Calculated properties

ordered Mg0.5Zn0.5O [Pmc21, no. 26] | GGA-PBEsol | lattice constant a 3.273 Å | lattice constant b 5.613 Å | lattice constant c 5.163 Å | density 4.261 g/cm³ | mean distance to the nearest neighbour 1.968 Å
Hf2ZrBa3O9 [Cmmm, no. 65] | LDA+U (remark: doubtful) | hole mass (harmonic mean over directions) 1.155 m_e
L10 PtZn [P4/mmm], -2% biaxial strain in the (001) plane | DFT-LDA (remark: without LO-TO splitting) | highest zone-center phonon frequency 218 cm-1
ordered Sn0.5Si0.5O2 [P2, no. 3] | SevenNet-l3i5+D3(BJ) (machine-learned potential) | formation energy -2.07 eV/atom
C11b MoSi2 | SCAN | volume 13.3 Å³/atom; vs experiment: volume 13.42 Å³/atom (diffraction)
AgFeZr2F11 [C2/m] | PBE+U | lattice constant a 9.442 Å | lattice constant b 7.008 Å | lattice constant c 7.866 Å | β of the conventional cell 115.9 °
InOBr [Pmmn, no. 59], uniaxially strained by +1.5% along [010] | MS2 | theoretical band gap 2.36 eV
Bi2RuAlO6 [Fm-3m] | GGA-PBE (remark: doubtful) | largest spin moment on one atom 0.469 μB
ordered CsCl0.8I0.2 [P4/mmm, no. 123] | PET-MAD-S 1.6 (machine-learned potential) | formation energy -2.09 eV/atom
NiVSi [F-43m, no. 216] | GGA-PBEsol (remark: without LO-TO splitting) | highest zone-center phonon frequency 338 cm-1
β-Lu2Si2O7 | r2SCAN meta-GGA | theoretical band gap 5.41 eV; vs experiment: optical gap 7.15 eV (10 K, exciton peak in synchrotron VUV luminescence excitation)
ordered WS1.5Se0.5, ultrathin sheet, under an in-plane biaxial strain of -1% | GGA-PBE (remark: doubtful) | electron affinity 3.89 eV
wurtzite InAs [P63mc], on the lattice of InP | MACE-MPA-0 (machine-learned potential) | bulk modulus 82 GPa; vs experiment: unstrained InAs (F-43m): bulk modulus 57.2 GPa
calomel (HgCl), biaxially strained by +1% in the (100) plane | DFT-LDA (remark: doubtful) | hole mass (harmonic mean over directions) 0.686 m_e
Mg3ZnSn2O8 [R-3m] | rigid-ion Morse (force field) | shear modulus (Hill average) 49.22 GPa | Young's modulus (Hill average) 133.1 GPa | elastic constant C11 249.6 GPa | elastic constant C12 113.6 GPa | elastic constant C13 87.99 GPa | elastic constant C33 276.2 GPa
A15 SnTa3 | MACE-MPA-0 (machine-learned potential) (remark: without LO-TO splitting) | highest zone-center phonon frequency 134 cm-1
ordered Cd0.75Hg0.25Se [P-43m, no. 215] | DFT-LDA | lowest optical phonon at the zone centre (negative if imaginary) 27.94 cm⁻¹
2H-WSe2 [P63/mmc], -3% biaxial strain in the (0001) plane | PBE+D3(BJ) | volume 18.9 Å³/atom; vs experiment: unstrained WSe2 (P63/mmc): volume 20.26 Å³/atom (diffraction)
Hf3Nb3C4 [P3m1], at 5 GPa | TPSS | theoretical band gap 0.00 eV
MgGeO3 [I4/mcm], at 2.5 GPa | GGA-PBE | volume 9.8 Å³/atom; vs experiment: MgGeO3 (C2/c) at ambient pressure: volume 10.88 Å³/atom (293 K, diffraction)
ZrSi5N8 [R-3m, no. 166] | GFN1-xTB (tight binding) | lowest optical phonon at the zone centre (negative if imaginary) 154.5 cm⁻¹
Zr2Ti2Si3Ge [Pm] | GGA-PBE | shortest distance from Si to its first shell of neighbours 2.430 Å | longest distance from Si to its first shell of neighbours 2.953 Å
WTa2HfC4 [R3m, no. 160] | r2SCAN meta-GGA | density of states within about 0.2 eV of the Fermi level 0.295 states/eV per atom
LiCd2Ge [F-43m, no. 216] | RPBE | density of states within about 0.2 eV of the Fermi level 0.412 states/eV per atom | mean Fermi velocity 9.112 10⁵ m/s